First-principles data

Formula & Symmetry & Case & Theory & Calculated VBM–CBM gap [eV] & expt. \\
\hline
ScTaO4 & I-4m2 & -2.25% uniaxial strain along [001], other dimensions held & DD-RSH-CAM & 5.09 & - \\
Pd4GeSi & P4mm & on the lattice of Ni4GeSi & DFT-r2SCAN & 0.00 & - \\
GeSi$_3$ & P$\bar{6}$m2, hexagonal & - & DFT-HSE06 & 0.95 & - \\
Ir2CoAl3 & P4/mmm & - & DFT-PBEsol & 0.00 & - \\
chalcopyrite AlCuS$_2$ & - & at a pressure of 8 GPa & DFT (LDA) & 1.85 & AlCuS2 (I-42d) at ambient pressure: band gap 3.5 eV (optical absorption and thermoreflectance) \\
NbRu2Al & Fm-3m & -0.8% uniaxial strain along [001] & PBEsol+DMFT & 0.00 & - \\
Sc4S2TeSeH4 & C2/m & - & DFT-HSE06 & 1.72 & - \\
AuIn$_2$ & P4/mmm, tetragonal & - & AM05 & 0.00 & AuIn2 (Fm-3m): band gap 0 eV (a metal, no gap) \\
Ga$_2$MgO$_4$ & Cmcm, orthorhombic & using the MgAl$_2$O$_4$ cell parameters & DFT-PBEsol & 3.77 & - \\
AuCl$_2$K & R$\bar{3}$m, rhombohedral & - & DFT-HSE06 & 4.98 & - \\
B$_2$PSb & R3m, rhombohedral & +0.5% [0001] uniaxial strain & CAM-B3LYP & 4.09 & - \\
YPdP & F-43m & - & DFT-HSE06 & 0.99 & - \\